* KTiPCl (space group R3m, #160): MACE-MPA-0 (machine-learned potential) minimum optical phonon frequency ω_min at the Γ point (imaginary modes negative) 51.71 cm^-1
* NaCl-type CdSe: GGA-PBEsol mean carrier speed at the Fermi energy 4.428 10⁵ m/s
* ordered ZnTe0.75S0.25 (space group Cm, #8), +3% uniaxial strain along [010]: GGA-PBEsol mh* (harmonic average over directions) 0.228 m_e, strain-induced change in total energy 4.466 meV per atom, σ (uniaxial, tension positive) 1.885 GPa
* NaNbCl6, sheet, -3% biaxial strain in its plane: GGA-PBE IP 7.6 eV
* SrCuNiAs2 (space group I-4m2, #119): r2SCAN meta-GGA density of states at the Fermi level 0.416 states/eV per atom
* zinc-blende CdS, at 2 GPa: HSE06@PBE computed lowest direct bandgap 2.102 eV; vs experiment: CdS (zincblende, F-43m) at ambient pressure: band gap = 2.53 eV (300 K, direct)
* LiNbO3 (space group R3), R3 order with 71% unlike pairs: SevenNet-0 (machine-learned potential) relative energy vs. R3c ordering 83.45 meV per atom
* Cs6Cr2O7 (space group P2_1/c, #14): PBE+U computed Eg sampled on the k-grid (possibly larger than the full-zone gap, set to 0 when less than 0.1 eV) 2.19 eV
* NbTi3O8 (space group Pmm2, #25), +2.4% biaxial strain in the (010) plane: r2SCAN meta-GGA strain-induced change in total energy 11.37 meV per atom, average in-plane normal stress (+ tensile, − compressive) 4.514 GPa
* ordered Sr0.5Ca0.5RuO3 (space group P4/mmm, #123): SCAN computed band gap Eg 0.0 eV
* Mo3Cr3Si2 (space group R32, #155), +1.5% uniaxial strain along [0001]: r2SCAN meta-GGA density of states within about 0.2 eV of the Fermi energy 0.592 states/eV per atom, strain-induced change in total energy 3.074 meV per atom, σ (uniaxial, tension positive) 5.047 GPa
* ZrO2 (space group P4_2/nmc, #137), +3% uniaxial strain along [110], other dimensions held: GGA-PBEsol minimum optical phonon frequency ω_min at the Γ point (imaginary modes negative) 62.48 cm^-1, relative permittivity εr (electronic contribution, averaged over directions) 5.610, n∞ (orientational average) 2.369; vs experiment: ZrO2 (tetragonal, P42/nmc): refractive index = 2.05 (film, visible region, approximate); unstrained ZrO2 (tetragonal, P42/nmc): electronic permittivity = 4.9 (average over directions)
* TiBrCl (space group P4/nmm, #129): DFT-LDA highest spin moment of any atom 1.851 μ_B
* YNbO4 (space group Cmmm), at 3 GPa: r2SCAN meta-GGA atomic volume 13 Å³ per atom; vs experiment: YNbO4 (C2/c) at ambient pressure: volume = 12.22 Å³/atom (diffraction)
* ordered ZrS1.5Se0.5 (space group P3m1, #156), on the lattice of Sn2S3Se: PBE+D3(BJ) computed band gap Eg 0.6 eV
* InAlAsBi (space group Pmm2, #25): GGA-PBEsol (remark: without LO-TO splitting) highest Γ-point phonon frequency 308 cm^-1
* In2Te3, sheet, +1% biaxial strain in its plane: GGA-PBEsol mean NN distance 2.914 angstrom, thickness t measured between outermost atomic centres 6.940 angstrom, shortest Te–X distance (X in the first shell) 2.861 angstrom, largest Te–ligand distance in the first coordination shell 3.126 angstrom
* HfNbO4 (space group P21/c): r2SCAN meta-GGA (remark: doubtful) density of states within about 0.4 eV of the Fermi energy 0.522 states/eV per atom
* TaNbO5 (space group C2/m): GGA-PBEsol unit-cell parameter a 7.672 angstrom, b-axis lattice constant 7.712 angstrom, unit cell dimension c 6.802 angstrom, crystal density 6.100 g/cm3, mean NN distance 1.925 angstrom, conventional unit-cell parameter β 106.8 °
* BaTiO3 (space group P6_3/mmc, #194): GGA-PBEsol unit-cell parameter a 5.755 angstrom, unit cell dimension c 5.036 angstrom, crystal density 5.361 g/cm3, mean NN distance 2.147 angstrom; vs experiment: BaTiO3 (tetragonal, P4mm): density = 6.08 g/cm³ (293 K)
* TiN, -0.75% biaxial strain in the (001) plane: r2SCAN+rVV10 (remark: without LO-TO splitting) highest Γ-point phonon frequency 555 cm^-1
* ZnO: HSE06@PBE computed lowest direct bandgap 2.564 eV; vs experiment: band gap = 3.38 eV (wurtzite)
* RhNiAl2 (space group P4/mmm, #123), -3.6% biaxial strain in the (001) plane: GGA-PBEsol atomic volume 12 Å³ per atom
* simple cubic Bi: SCAN density of states within about 0.2 eV of the Fermi energy 0.541 states/eV per atom, mean carrier speed at the Fermi energy 17.25 10⁵ m/s